Computed values

r2SCAN meta-GGA predicts that Nb4Ta4SiGe3 [Amm2] (remark: without LO-TO splitting) has a highest optical phonon frequency at Γ of 378 1/cm.
HSE06 hybrid DFT gives TiRuNiAl [F$\bar{4}$3m, no. 216] (remark: without LO-TO splitting) a highest optical phonon frequency at Γ of 327 1/cm.
DFT (PBEsol) gives Rb$_{2}$TeO$_{3}$ [P321, no. 150] (remark: without LO-TO splitting) a highest optical phonon frequency at Γ of 745 1/cm.
PET-OMAD-S (machine-learned potential) gives HfTaW$_{4}$ [Cmmm, no. 65] (remark: without LO-TO splitting) a highest optical phonon frequency at Γ of 201 1/cm.
PET-OMat-S (machine-learned potential) predicts that Al$_{2}$HfN [Immm, no. 71] (remark: without LO-TO splitting) has a highest optical phonon frequency at Γ of 438 1/cm.
PET-OMat-S (machine-learned potential) predicts that SnGe$_{2}$Si$_{5}$ [Pmm2, no. 25] (remark: without LO-TO splitting) has a highest optical phonon frequency at Γ of 453 1/cm.
DFT (PBEsol) gives CaHg$_{2}$Zn$_{2}$S$_{5}$ [R3m, no. 160] (remark: without LO-TO splitting) a highest optical phonon frequency at Γ of 356 1/cm.
DFT (PBEsol) gives Zr$_{3}$PdPt$_{2}$Zn$_{3}$In$_{3}$ [Imm2, no. 44] (at 20 GPa) (remark: without LO-TO splitting) a highest optical phonon frequency at Γ of 252 1/cm.
DFT-LDA gives Cs$_{2}$Na$_{2}$SeTe [P4mm, no. 99] (remark: without LO-TO splitting) a highest optical phonon frequency at Γ of 187 1/cm.
DFT (PBEsol) gives MgZn$_{5}$Te$_{6}$ [P3m1, no. 156] (remark: without LO-TO splitting) a highest optical phonon frequency at Γ of 287 1/cm.
PET-MAD-S 1.6 (machine-learned potential) predicts that Ti3Nb2Pd [P4/mmm] (remark: without LO-TO splitting) has a highest optical phonon frequency at Γ of 273 1/cm.
HSE12s gives Na$_{3}$HgF$_{6}$ [R3, no. 146] (remark: without LO-TO splitting) a highest optical phonon frequency at Γ of 421 1/cm.
DFT (PBEsol) predicts that TaNb2AlB8 [P6/mmm] (remark: without LO-TO splitting) has a highest optical phonon frequency at Γ of 866 1/cm.
r2SCAN meta-GGA predicts that Ga$_{2}$Al$_{2}$As$_{3}$Sb [Cmm2, no. 35] (remark: without LO-TO splitting) has a highest optical phonon frequency at Γ of 364 1/cm.
DFT (PBEsol) predicts that GaVO$_{4}$ [F$\bar{4}$3m, no. 216] (constrained to the AlVO$_{4}$ lattice) (remark: without LO-TO splitting) has a highest optical phonon frequency at Γ of 1106 1/cm.
r2SCAN meta-GGA gives Pb$_{2}$HgSn$_{3}$Se$_{6}$ [C2/m, no. 12] (uniaxially strained by -3% along [010]) (remark: without LO-TO splitting) a highest optical phonon frequency at Γ of 180 1/cm.
HISS predicts that HfNi$_{3}$ [Pm$\bar{3}$m, no. 221] (remark: without LO-TO splitting) has a highest optical phonon frequency at Γ of 248 1/cm.
DFT (PBEsol) gives PdPt$_{2}$Bi$_{2}$ [R$\bar{3}$m, no. 166] (biaxial ε$_{∥}$ = -2%, (0001) plane) (remark: without LO-TO splitting) a highest optical phonon frequency at Γ of 157 1/cm.
HSE12s predicts that hcp Au [P6$_{3}$/mmc, no. 194] (uniaxially strained by +0.5% along [11$\bar{2}$0]) (remark: doubtful: the k-mesh, or the interpolation on it, may be too coarse; without LO-TO splitting) has a highest optical phonon frequency at Γ of 142 1/cm.
vdW-DF-C09 gives Na$_{2}$AlGaTe$_{4}$ [I$\bar{4}$2m, no. 121] (remark: without LO-TO splitting) a highest optical phonon frequency at Γ of 318 1/cm.
r2SCAN meta-GGA predicts that InPSSe3 [P1] (remark: without LO-TO splitting) has a highest optical phonon frequency at Γ of 517 1/cm.
DFT (PBEsol) predicts that Mg$_{2}$ScSn [P4/mmm, no. 123] (remark: without LO-TO splitting) has a highest optical phonon frequency at Γ of 270 1/cm.
DFT (PBEsol) predicts that BaCl$_{4}$ [P$\bar{1}$, no. 2] (remark: without LO-TO splitting) has a highest optical phonon frequency at Γ of 382 1/cm.
r2SCAN meta-GGA predicts that Rb$_{2}$Cd$_{2}$SSe$_{2}$ [C2/m, no. 12] (remark: without LO-TO splitting) has a highest optical phonon frequency at Γ of 338 1/cm.
PET-OMat-S (machine-learned potential) gives InAlB$_{2}$N$_{4}$ [Pmm2, no. 25] (remark: without LO-TO splitting) a highest optical phonon frequency at Γ of 894 1/cm.
HSE06 hybrid DFT predicts that Ba$_{2}$Cu [P$\bar{3}$m1, no. 164] (remark: without LO-TO splitting) has a highest optical phonon frequency at Γ of 104 1/cm.
rVV10 gives GeSbTe$_{3}$ [R3m, no. 160] (remark: without LO-TO splitting) a highest optical phonon frequency at Γ of 171 1/cm.
MACE-MPA-0 (machine-learned potential) gives Ba$_{2}$SnSbO$_{6}$ [Fm$\bar{3}$m, no. 225] (remark: without LO-TO splitting) a highest optical phonon frequency at Γ of 470 1/cm.
DFT (PBEsol) predicts that HfPtNiZn [F$\bar{4}$3m, no. 216] (remark: without LO-TO splitting) has a highest optical phonon frequency at Γ of 169 1/cm.
SevenNet-l3i5 (machine-learned potential) gives Sc$_{2}$Co$_{3}$Ir [R$\bar{3}$m, no. 166] (remark: without LO-TO splitting) a highest optical phonon frequency at Γ of 287 1/cm.
r2SCAN meta-GGA predicts that wurtzite CdO [P6$_{3}$mc, no. 186] (uniaxially strained by -1% along [1$\bar{1}$00]) (remark: without LO-TO splitting) has a highest optical phonon frequency at Γ of 445 1/cm. In the lab, unstrained CdO (rocksalt, Fm-3m) shows a highest zone-centre phonon of 262 cm⁻¹ (infrared measurements).
r2SCAN meta-GGA predicts that MgCdZnTe$_{2}$Se [C2, no. 5] (remark: without LO-TO splitting) has a highest optical phonon frequency at Γ of 292 1/cm.